As2FeU in P4/nmm, tetragonal, +2% axial strain in the [100] direction; MS-B86bl; density of states within about 0.2 eV of the Fermi level: 1.239 states/eV per atom; spin polarisation near the Fermi level: 36.39 %; largest spin moment on one atom: 0.748 μB
CoPt<sub>3</sub> in C2/m, monoclinic, spins up-down-up-down; AM05; net magnetic moment: 0.00 μB/atom; vs experiment: Co0.25Pt0.75 (Pm-3m): saturation moment per atom 0.61 μB
AlCrV in I4mm, tetragonal; DFT-PBEsol; computed band gap: 0.00 eV
Ba4AsO6 in R-3c; DFT-PBEsol; bulk modulus: 78 GPa
C<sub>22</sub>H<sub>18</sub>Cl<sub>2</sub>N<sub>2</sub>Pd in P-1, triclinic; MN15; computed smallest direct gap: 5.723 eV
AlCo<sub>2</sub>Cu<sub>2</sub>Rh in Imm2, orthorhombic; DFT-HSE06 (remark: doubtful: it includes the strain energy of another functional's geometry); formation energy: -0.18 eV/atom
PoSn in F-43m, cubic; DFT-r2SCAN; computed band gap: 0.00 eV
Sn2Cr3Te8 in C2/m; DFT-r2SCAN; density of states within about 0.4 eV of the Fermi level: 0.386 states/eV per atom; spin polarisation near the Fermi level: 12.57 %; largest spin moment on one atom: 3.245 μB